First-principles data

[r2SCAN meta-GGA] intermetallic Sc₃Ru₂In₃ (space group P31m, #157): electronic DOS in a window of about ±0.4 eV centered on the Fermi energy = 0.678 states/eV per atom
[HSE06+D3] beryllium sulphide (space group P-3m1, #164): calculated bandgap energy = 4.7 eV; vs experimental value: BeS (F-43m): band gap = 5.5 eV
[r2SCAN meta-GGA] intermetallic MgAu₂Ga (space group P6₃/mmc, #194): average volume per atom = 18 A^3/atom; vs experimental value: volume = 17.91 Å³/atom (297 K, diffraction)
[optB88-vdW] Co₃Ru₃Ge₂Si (space group P-62m, #189) (remark: doubtful: it includes the strain energy of another functional's geometry): heat of formation = -0.1 eV/atom
[WC] calcium copper oxide (CaCu₆O₈) (space group Fm-3m, #225): electronic DOS in a window of about ±0.4 eV centered on the Fermi energy = 0.495 states/eV per atom
[r2SCAN meta-GGA] scheelite calcium tungsten oxide, Sc-for-W substitution, 1-in-8 replacement: energy of substitution = 5.0 eV
[rev-vdW-DF2] bromine chloride (space group Cmcm, #63): directionally averaged hole effective mass (harmonic mean) = 1.674 m_0, Voigt–Reuss–Hill shear modulus = 7.00 GPa, isotropic Young's modulus in the Voigt–Reuss–Hill (VRH) scheme = 17.60 GPa, Poisson's ratio (Voigt–Reuss–Hill average) = 0.258
[PBEsol+SOC] nickel metasilicate (space group C2/c, #15), (001)-oriented surface, 4.9 Å thin film: highest spin moment of any atom = 1.611 μB, largest orbital moment magnitude on any atom = 0.233 μB